compound	symmetry	experimental value	functional	remark	result
FrNiVF6	Imma	-	r2SCAN+U	-	ΔE_hull 0.0 meV atom⁻¹; crystallographic density D_x 5.24 g/cc; ΔE_f with SOC -2.926 eV per atom
C16H20FeN14S2	P-1	-	r2SCAN+rVV10	-	electron density-of-states effective mass 15 m₀; CB effective density of states at 300 K 1.5e+21 cm^-3; energy separation between the two lowest conduction bands 0.05 eV; hole density-of-states effective mass 25 m₀; hole effective density of states (Nv) at 300 K 3.1e+21 cm^-3; valence-band separation E_v1 − E_v2 0.00 eV
Yb7Co4InGe12	P4/m	-	r²SCAN	-	number of 4p electrons per germanium atom in filled states 2.7; mean energy of the filled germanium 4p states measured from the Fermi level -3.05 eV
Ca4PdAu2	R-3m	-	r²SCAN	-	calculated band gap with SOC 0.00 eV
Na2LiZnBr5	Cmc2_1	-	r2SCAN+rVV10	-	mean atoms-in-molecules (AIM) basin volume for Na 10.4 Å^3; mean atoms-in-molecules (AIM) basin volume for Li 4.0 Å^3; mean atoms-in-molecules (AIM) basin volume for Zn 13.0 Å^3; mean atoms-in-molecules (AIM) basin volume for Br 37.9 Å^3
CsAtO3	R3m	-	r²SCAN	-	mean atoms-in-molecules (AIM) basin volume for Cs 31.7 Å^3; mean atoms-in-molecules (AIM) basin volume for At 17.0 Å^3; mean atoms-in-molecules (AIM) basin volume for O 16.2 Å^3
Pu2Ti2O7	C2/m	-	r2SCAN shifted to the HSE06 gap	-	long-wavelength refractive index 2.02; electronic contribution to the dielectric constant 4.07; real refractive index (589 nm) 2.09; long-wavelength Δn 0.043; birefringence at a wavelength of 589 nm 0.051; reciprocal dispersive power 17
NaClO3	P213	volume = 14.05 Å³/atom (diffraction)	r²SCAN	-	mean atomic volume 14.0 Å3/atom
Y2Pd6B	R-3m	-	r²SCAN	-	Y 4d PDOS at E_F (states/eV/Y atom) 0.18; Pd 4d PDOS at E_F (states/eV/Pd atom) 0.15; B 2p PDOS at E_F (states/eV/B atom) 0.47
La4Bi3Sb	P2/c	-	r2SCAN+rVV10	-	calculated E_g 0.00 eV
AlCl5	Cm	-	r2SCAN+rVV10	-	mean atomic volume 27.2 Å3/atom
Ca4Cu3Sb8	P-4m2	-	r2SCAN+rVV10	-	ρλ along the worst axis 74.5 ×10⁻¹⁶ Ω m²
VGaAl2	I4/mmm	-	r²SCAN	-	absorption cross section per unit volume of a small sphere in water from 400 to 700 nm 7.5 μm²/μm³; absorption cross section per unit volume of a small sphere in water from 700 to 1350 nm 2.0 μm²/μm³
Y2Ti2Ge2C	I4/mmm	-	r²SCAN	-	yttrium site moment 0.10 μ_B; titanium site moment 0.41 μ_B; germanium site moment -0.06 μ_B; carbon site moment -0.08 μ_B
Na3CaB5O10	P-1	-	r²SCAN	-	pressure derivative of the band gap 96.9 meV/GPa; calculated band-gap deformation potential dE_g/d ln V -4.01 eV; calculated a_V (lowest direct gap) -4.34 eV; bulk modulus B 41.4 GPa
K2TiTeO6	R3	-	r2SCAN + SOC	-	valence-band spin-splitting energy 3 meV; conduction band spin-splitting energy 0.00 meV
Zr2AuGa2	P4/mbm	-	r²SCAN	-	average Bader charge of Zr 1.42 e; average Bader charge of Au -1.45 e; average Bader charge of Ga -0.69 e
Ni2VGa	I4/mmm	-	r²SCAN	-	bare conduction-electron plasma energy E_p 3.03 eV; minimum unscreened plasma energy over polarizations 2.40 eV; lowest plasmon energy 16.63 eV; absorptance averaged over the solar spectrum in the opaque limit 45 %; visible light transmittance of a 10 nm film 18 %; hyperbolic bandwidth 0.00 eV
Y3IrIn3Si2	P-62m	-	r²SCAN	-	lightness (L*) 75; a* value 4; b* coordinate in CIELAB colour space -3; C* value in CIELAB color space 5
Ti2Nb3Pd	P-1	-	r²SCAN	metallic, and in good metals electrons carry most of the heat	Pugh's ratio B/G 3.22; longitudinal sound velocity 5.22 km/s; transverse sound velocity 2.45 km/s; average sound velocity 2.76 km/s; Debye temperature θ_D 320 K; amorphous limit of the lattice thermal conductivity 0.85 W/m·K
Cs3Ce2BiSe6	C2/m	-	r2SCAN+rVV10	-	heat of formation -1.66 eV per atom
potassium calcium niobate (KCa2Nb3O10)	P2_1/m	-	r2SCAN shifted to the HSE06 gap	-	long-wavelength refractive index 2.03; electronic contribution to the dielectric constant 4.13; real refractive index (589 nm) 2.09; long-wavelength Δn 0.060; birefringence at a wavelength of 589 nm 0.057; reciprocal dispersive power 26
YSi3N5	P2_12_12_1	-	r2SCAN + SOC	-	valence-band spin-splitting energy 0.00 meV; conduction band spin-splitting energy 4 meV
BaAl2Ti2O8	P-3	-	r²SCAN	-	m_e* (∥ ab) 8.1 m₀; electron effective mass along c 22 m₀
SrIrZnSn2	P4/nmm	-	r²SCAN	-	reflectance at a wavelength of 450 nm 47 %; reflectance at a wavelength of 550 nm 58 %; reflectance at a wavelength of 633 nm 58 %; reflectance at a wavelength of 650 nm 56 %
TlLa2NiO6	P2_1/c	-	r2SCAN+U	-	nearest-neighbour Ni–O distance 1.91 Å; nearest-neighbour Tl–O distance 2.16 Å; nearest-neighbour La–O distance 2.39 Å
C4H8N2O5	Pnma	-	r2SCAN+rVV10	-	effective hole mass along the crystallographic c axis 5.2 m₀; effective hole mass parallel to a 13 m₀
SrLaAuSeS2	Cmcm	-	r2SCAN+rVV10 shifted to the HSE06 gap	-	long-wavelength refractive index 2.56; electronic contribution to the dielectric constant 6.57; real refractive index (589 nm) 2.78; long-wavelength Δn 0.048; birefringence at a wavelength of 589 nm 0.075; direct absorption edge (α = 1 μm⁻¹) 2.50 eV
C8H20N2O2Sn	Aea2	-	r2SCAN+rVV10	-	mean atomic volume 8.7 Å3/atom
Mn3In2F8	C2/m	-	r2SCAN+U+rVV10	-	stiffness coefficient c44 10.9 GPa; stiffness coefficient c55 7.6 GPa; stiffness coefficient c66 2.8 GPa; stiffness coefficient c15 -1.5 GPa; stiffness coefficient c25 -2.5 GPa; stiffness coefficient c35 -8.6 GPa
La4CoInTe	Cmcm	-	r²SCAN	-	interband ε_2 at 3 eV 9.5; interband ε_2 at 5 eV 8.7
Sr2Au4Zn3In	P-4m2	-	r²SCAN	-	number of 5d electrons per gold atom in filled states 9.8; mean energy of the filled gold 5d states measured from the Fermi level -4.80 eV; number of 3d electrons per zinc atom in filled states 10; mean energy of the filled zinc 3d states measured from the Fermi level -7.48 eV; number of 5s electrons per indium atom in filled states 1.6; mean energy of the filled indium 5s states measured from the Fermi level -5.56 eV